Simulation summary

compound	space group	case	functional	remark	result	experiment
InGa2AlS6	R3	neutral In-on-Ga antisite (site 1 of 2), 30-atom cell, from the pure elements	MACE-MPA-0 (machine-learned potential)	-	formation energy 0.04 eV	-
alpha-beryllium dichloride	Ibam	neutral Be vacancy (V_Be), 30-atom cell, Be-rich	MACE-MPA-0 (machine-learned potential)	doubtful: it includes the strain energy of another functional's geometry	formation energy 6.18 eV	-
ordered ZnSe₀.₅Te₀.₅	Pm	neutral Te vacancy (V_Te) (site 1 of 3), 24-atom cell	mBJ	-	theoretical widest gap near the Fermi level 1.714 eV; theoretical gap between filled and empty levels 1.714 eV	undoped ZnSe0.5Te0.5 (alloy, F-43m): band gap = 2.3 eV
B2 LaZn	-	In on the Zn site (In_Zn), 1 in 16	LDA	doubtful: it includes the strain energy of another functional's geometry	substitution energy -0.46 eV	-
CuAl	R-3m	(11-20) slab, 6.9 Å film	EAM (force field)	-	surface energy 1.43 J/m²	-
RbAu₄In₂	I4/mcm	neutral Au on the In site (Au_In), 28-atom cell	r2SCAN	-	mean outward shift of the defect site's first shell of neighbours -0.001 Å; largest shift of a host atom 0.070 Å	-
InCu₃O₂	R-3m	(0001) slab, 9.7 Å film	PBEsol	-	surface energy 0.17 J/m²	-
Ca₃BN₃	P4/mmm	-	HSE06@PBE	-	theoretical band gap 1.59 eV	-
PdTe2	P-3m1	neutral Pd interstitial, 27-atom cell	PBE	-	density of states within about 0.4 eV of the Fermi level 0.474 states/eV per atom	-
ordered Sn₀.₅Si₀.₅O₂	P2₁	(100) slab, 9.3 Å film	PBE	-	theoretical band gap 2.48 eV	-
MnSe	Fm-3m	-	LDA	doubtful	density of states within about 0.2 eV of the Fermi level 0.755 states/eV per atom	-
ordered Hf₀.₁₂₅Zr₀.₈₇₅N	I4/mmm	-	PBE	-	lattice constant a 4.587 Å; lattice constant c 18.36 Å	-
GeS (germanium(II) sulfide)	-	freestanding sheet	HSE06@PBE	-	electron affinity 3.04 eV	-
C54-titanium disilicide	-	(001) slab, 6.4 Å film	LDA	doubtful: it includes the strain energy of another functional's geometry	surface energy 2.28 J/m²	-
LaSi₂NbO₈	I-4m2	(100) slab, 3.4 Å film	HSE06@PBE	-	theoretical band gap 3.49 eV	-
In₃GaSe₃S	P3m1	neutral In vacancy (V_In) (site 1 of 3), 32-atom cell	PBE+D3(BJ)	-	mean outward shift of the defect site's first shell of neighbours -0.778 Å; largest shift of a host atom 1.326 Å	-
Ca₃CO	Pm-3m	-	MACE-MPA-0 (machine-learned potential)	-	shear modulus (Hill average) 34.11 GPa; Young's modulus (Hill average) 81.54 GPa; elastic constant C11 101.9 GPa; elastic constant C12 15.93 GPa; elastic constant C44 29.22 GPa; Poisson's ratio (Hill average) 0.195	-
SrMg₂As₂	P-3m1	Sb on the Mg site (Sb_Mg), under -3% of biaxial strain in the (0001) plane (on the ordered crystal's own axes), 1 in 12	SCAN	doubtful: the moment doesn't fit the electron count, so bands are partly filled on this k-mesh	net spin moment of the cell 0.558 μB; largest spin moment on one atom 0.067 μB	-
Hf₂CN	R-3m	(10-10) slab, 4.6 Å film	PBEsol	-	density of states within about 0.2 eV of the Fermi level 0.506 states/eV per atom	-
stannite-type copper zinc tin sulphide	-	neutral Zn on the Sn site (Zn_Sn), 32-atom cell, from the pure elements	PBE+D3(BJ)	doubtful: it includes the strain energy of another functional's geometry	formation energy -0.05 eV	-
bcc elemental iron	-	(111) slab, 10.5 Å film	PBEsol	doubtful	shortest distance between two atoms 2.304 Å	-
AlInGa₄P₄As₂	Cm	-	PBEsol	doubtful	mean electronic relative permittivity 11.18	-
SiGe3C4	P-43m	-	r2SCAN+D3(BJ)	-	volume 11.5 Å³ per atom	-
Mg₂Zn₂SiGeO₈	Imm2	-	PBEsol+D3(BJ)	doubtful: it includes the strain energy of another functional's geometry	formation energy -2.23 eV per atom	-
alpha-zirconium monosilicide	-	(001) slab, 5.3 Å film	PBEsol	-	density of states within about 0.2 eV of the Fermi level 1.029 states/eV per atom	-
Ti₆V₃WSi₆	P312	-	optB88-vdW	-	energy of mixing from Ti3V2Si3 and Ti3W2Si3 in the P63/mcm structure -8.028 meV/atom	-
Janus SnSSe	P3m1	sheet, 3 layers	PBE0@PBE	doubtful	electron affinity 4.55 eV	-
zinc-blende Si₀.₅Sn₀.₅	-	(110) slab, 12.7 Å film, hydrogen-capped	PBE	-	electron affinity 3.52 eV	-
vacancy-ordered double perovskite cesium hexachloroplatinate(IV)	-	-	PBEsol	-	hole mass (harmonic mean over directions) 3.310 m_e; highest zone-centre vibration of the computed cell 333.5 cm⁻¹	-
ordered Ge₀.₅Si₀.₅O₂	P2₁	(100) slab, 4.4 Å film	RPBE	-	ionization energy 7.85 eV	-
BiInSe3	R3m	sheet, 2 layers	HSE06@PBE	-	theoretical band gap 1.17 eV	BiInSe3 (alloy, R-3m): band gap = 0.85 eV (film, optical)
ordered Na₀.₅Li₀.₅Cl	R-3m	(11-20) slab, 9.4 Å film	HSE06@PBE	-	electron affinity 1.45 eV	-